DFT results

We ran GW (G0W0@PBEsol) on rhombohedral BaTiO3 and found that its calculated direct gap Eg,dir is 4.690 eV. When BaTiO3 (P4mm) is measured, the smallest direct gap is 3.05 eV (298 K, optical absorption).
When Ge4OS3 [No. 6] is calculated with SCAN, the calculated direct gap Eg,dir is 1.505 eV.
When Pb2SnTiO6 [I4/m] (+2% biaxial strain in the (100) plane) is calculated with PBEsol, the calculated direct gap Eg,dir is 1.986 eV.
We ran HSE06@PBE on LaYO3 [No. 156] (at p = 5 GPa) and found that its calculated direct gap Eg,dir is 6.202 eV.
When WSTe [No. 160] (at p = 2 GPa) is calculated with GW (G0W0@PBEsol), the calculated direct gap Eg,dir is 1.706 eV.
When ordered GaTe0.5Se0.5 [No. 156] (at p = 4 GPa) is calculated with HSE06@PBE, the calculated direct gap Eg,dir is 0.913 eV. As measured, GaTe0.5Se0.5 (alloy, monoclinic, C2/m) has a band gap of 1.8 eV (nanostructure, photoluminescence).
When ordered In0.5Ga0.5AlO3 [No. 146] (+3% [11-20] uniaxial strain, lateral dimensions fixed) is calculated with PBEsol, the calculated direct gap Eg,dir is 2.834 eV.
We ran PBEsol on Lu4ScGaAl2O12 [No. 146] (ε_[1-100] = +2.4%, uniaxial) and found that its calculated direct gap Eg,dir is 3.560 eV.